| compound | symmetry | case | functional | remark | result | experiment |
|---|---|---|---|---|---|---|
| rhombohedral C (carbon) | No. 166 | - | rev-vdW-DF2 | - | lattice constant a 2.465 Å; c 20.43 Å; volumetric mass density 2.227 g cm⁻³; average nearest-neighbor distance 1.423 Å; distance from carbon to the closest atom in its first coordination shell 1.423 Å; longest C–neighbour distance in the first coordination sphere 1.423 Å | C (phase not stated): density = 3.52 g/cm³ (denser of two forms listed) |
| rhombohedral AlBN2 | No. 160 | +1.5% biaxial strain in the (0001) plane | DFT (PBEsol) | - | electron band mass 0.40 m₀ | - |
| CsCl-type CsI | Pm-3m | - | DFT (PBEsol) | - | volumetric mass density 4.723 g cm⁻³; average nearest-neighbor distance 3.900 Å; lattice constant a 4.504 Å; mean distance between the iodine site and the 8 closest atoms 3.900 Å | density = 4.51 g/cm³ (cubic, 298 K), a = 4.567 Å (CsCl type, powder, 300 K, X-ray diffraction) |
| trigonal WHfSi | No. 156 | - | DFT (r2SCAN) | - | lowest optical phonon frequency at Γ (imaginary shown as negative) 108.9 cm⁻¹ | - |
| B1 barium sulphide | - | +1.5% biaxial strain in the (111) plane | GW (G0W0 from PBE) | - | computed minimum direct band gap 3.645 eV | unstrained BaS (NaCl type, Fm-3m): smallest direct gap = 3.94 eV (single crystal, 2 K, direct gap at X point) |
| hexagonal tungsten carbide | - | +1.2% uniaxial strain along [0001] | DFT (r2SCAN) | - | computed electronic band gap 0.00 eV | unstrained WC (P-6m2): band gap = 0 eV (a metal, no gap) |
| antifluorite rubidium sulphide | No. 225 | +0.8% biaxial strain in the (001) plane | DFT (PBEsol) | - | bulk modulus 17 GPa | - |
| cubic Hg3ZnS4 | No. 215 | - | DFT (PBEsol) | - | volumetric mass density 6.943 g cm⁻³; average nearest-neighbor distance 2.416 Å; lattice constant a 5.751 Å; mean Zn–neighbor distance (4 nearest neighbors) 2.339 Å; mean Hg–neighbor distance (4 nearest neighbors) 2.545 Å | - |
| TlSbO3 | R-3 | - | HSE06@PBE | - | computed minimum direct band gap 3.266 eV | - |
| AuGa2 | Fm-3m | - | DFT (PBE) | - | computed electronic band gap 0.00 eV | band gap = 0 eV (CaF2 type, a metal, no gap) |
| CsCl-type GaRu | - | - | DFT (r2SCAN) | - | volume per atom 13.5 Å³/atom | volume = 13.64 Å³/atom (diffraction) |
| cubic AuLi3 | No. 225 | - | DFT (r2SCAN) | doubtful: the differences between the cells may be largely numerical noise or rounding | direction-averaged ρλ 12.53 10⁻¹⁶ Ω m² | - |
| trigonal Ca2BaSb2 | No. 164 | - | DFT (PBEsol) | without LO-TO splitting | maximum zone-center phonon frequency (no LO-TO splitting) 183 cm⁻¹ | - |
| cubic CoVSi | No. 216 | - | DFT (PBEsol) | - | electron band mass 0.33 m₀ | - |
| cubic CdAg2Mg | No. 225 | - | PET-OMAD-S (machine-learned potential) | - | Voigt–Reuss–Hill shear modulus 21.81 GPa; VRH-averaged elastic modulus E 59.99 GPa; C11 85.41 GPa; C12 77.51 GPa; C44 55.21 GPa; Poisson's ratio ν_H in the Hill approximation 0.375 | - |
| roquesite (copper indium sulfide) | - | - | DFT (PBEsol) | - | bulk modulus 76 GPa | bulk modulus = 75 GPa |